DFT results

Compound	Space group	System	Method	Remark	Result	lab value
tetragonal LiNiH2	P4/mmm, No. 123	at 10 GPa	MS2	-	density of states within about 0.2 eV of the Fermi level 0.171 states/eV per atom; mean Fermi velocity 7.141 10⁵ m/s	-
orthorhombic ordered Si0.5Ge0.5	Ama2, No. 40	-0.8% uniaxial strain along [100]	LDA	-	calculated smallest direct gap 0.385 eV	-
orthorhombic CdVFeO4	Pnma, No. 62	-	PBE+U	-	volume 11 Å³ per atom	-
orthorhombic Al3B5N8	Amm2, No. 38	at 2 GPa	r²SCAN+D3(BJ)	-	calculated smallest direct gap 3.163 eV	-
orthorhombic Ta2O5	Pmmn, No. 59	+1.5% biaxial strain in the (001) plane	HSE06	doubtful: it includes the strain energy of another functional's geometry	energy relative to the unstrained cell 11.09 meV/atom	-
tetragonal KLaHf2O6	P4/mmm, No. 123	-	PBE	-	elastic constant C33 339.2 GPa; elastic constant C44 73.78 GPa; Poisson's ratio (Hill average) 0.265; longitudinal speed of sound in a polycrystal 6.170 km/s; transverse speed of sound in a polycrystal 3.490 km/s; elastic Debye temperature 477.9 K	-
NiAs-type CrSe	P6_3/mmc, No. 194	+5.4% shear strain between [1-100] and [0001]	PBE	not the ground state	calculated band gap 0.0 eV	-
trigonal TaCrAl10	P312, No. 149	-	PBEsol	-	formation energy -0.1 eV per atom	-
cubic CsHgBr3	Pm-3m, No. 221	-3% uniaxial strain along [111], other dimensions held	r2SCAN	-	energy relative to the unstrained cell 4.454 meV/atom; uniaxial stress, positive in tension -1.317 GPa	-
orthorhombic Zr2NbRu3Si3	Amm2, No. 38	-3% uniaxial strain along [010], other dimensions held	PET-OMAD-S (machine-learned potential)	-	energy relative to the unstrained cell 14.33 meV/atom; uniaxial stress, positive in tension -10.55 GPa	-
alpha-cristobalite-like CO2	-	-2.4% biaxial strain in the (001) plane	LDA	-	mean electronic relative permittivity 3.325; long-wavelength refractive index (mean over directions) 1.823; birefringence (extraordinary less ordinary index) 0.033	unstrained CO2 (solid, Pa-3): refractive index 1.41 (at 589 nm)
monoclinic Ti5Nb2N7	C2/m, No. 12	+0.75% biaxial strain in the (010) plane	PBE	-	volume 10 Å³ per atom	-
rock-salt TiN	-	-	rVV10	-	elastic constant C33 557.9 GPa; elastic constant C44 159.2 GPa; Poisson's ratio (Hill average) 0.226; longitudinal speed of sound in a polycrystal 9.834 km/s; transverse speed of sound in a polycrystal 5.848 km/s; elastic Debye temperature 901.9 K	C44 170 GPa (cubic), Poisson's ratio 0.19 (polycrystal, 298 K), longitudinal speed of sound 9.4 km/s (Brillouin scattering), transverse speed of sound 5.72 km/s (Brillouin scattering), Debye temperature 636 K (rock-salt (B1))
cubic Li6NBr3	Fm-3m, No. 225	at 16 GPa	SevenNet-0 (machine-learned potential)	-	lowest optical phonon at the zone centre (negative if imaginary) -235.1 cm⁻¹	-
NiAs-type MoN	P63/mmc	+3% biaxial strain in the (0001) plane	PBE	-	strain normal to the (0001) plane -1.699 %	-
hexagonal PdPtAu2	P-6m2, No. 187	-	r2SCAN	-	density of states within about 0.2 eV of the Fermi level 0.506 states/eV per atom; mean Fermi velocity 6.810 10⁵ m/s	-
zinc-blende Sn0.5Ge0.5	-	-	PBEsol	-	density of states at the Fermi level 0.040 states/eV per atom; shear modulus (Hill average) 30.29 GPa; Young's modulus (Hill average) 76.17 GPa; energy relative to the C2/m structure -53.98 meV/atom	-
Co2ZrTiO6	R3	-	rigid-ion Morse (force field)	-	volume 11 Å³ per atom	-
In2GaAlN4	Cm	-	PBE0@PBE	-	calculated smallest direct gap 2.337 eV	-
Li3ScGa2S6	-	nanosheet, on the lattice of Li3AlGa2S6	r²SCAN+rVV10	-	electron affinity 4.3 eV	-
SnS	F-43m	-	LDA	-	volume 33 Å³ per atom	SnS (Pnma): volume 24.31 Å³/atom (diffraction)
tetragonal Pb2SnHgTe4	P4/mmm, No. 123	+3% biaxial strain in the (110) plane	PBEsol	-	density of states within about 0.2 eV of the Fermi level 0.328 states/eV per atom; energy relative to the unstrained cell 17.93 meV/atom; mean in-plane stress, positive in tension 2.724 GPa	-
orthorhombic ordered W0.5Mo0.5Pt	Pmm2, No. 25	-	MACE-MPA-0 (machine-learned potential)	-	bulk modulus 311 GPa	-
monoclinic ordered In0.5Al0.5N	C2, No. 5	on the lattice of GaAlN2	PBEsol	-	hole mass (harmonic mean over directions) 0.529 m_e	-
GeSe	-	sheet, -3% biaxial strain in its plane	PBE	-	electron affinity 3.7 eV	-
cinnabar HgTe	-	at 1 GPa	PBEsol	-	lowest optical phonon at the zone centre (negative if imaginary) 24.68 cm⁻¹	-
TlGaSSe	-	nanosheet	r2SCAN	-	mean in-plane Young's modulus of the sheet 56.49 N/m	-
rhombohedral Li8HfO6	R-3, No. 148	-	PBE+U	-	calculated band gap 5.5 eV	-
orthorhombic LaSbN2I2	Pmm2, No. 25	-	PBE+D4	-	volume 28 Å³ per atom	-
open-framework Si (Si24)	Cmcm, No. 63	-3% biaxial strain in the (100) plane	HSE06@PBE	doubtful: the step to a band edge, which was taken from another method's bands, may not hold here	calculated smallest direct gap 0.894 eV	unstrained Si (Cmcm): smallest direct gap 1.51 eV (single crystal, optical absorption)
tetragonal ordered Hf0.5Zr0.5O2	I-4m2, No. 119	-	AM05	-	volume 14 Å³ per atom	-
trigonal ordered Sn0.5Ge0.5Se2	P-3m1, No. 164	-2.4% uniaxial strain along [0001]	rev-vdW-DF2	-	density of states within about 0.2 eV of the Fermi level 0.233 states/eV per atom; energy relative to the unstrained cell 1.046 meV/atom; uniaxial stress, positive in tension -0.510 GPa	-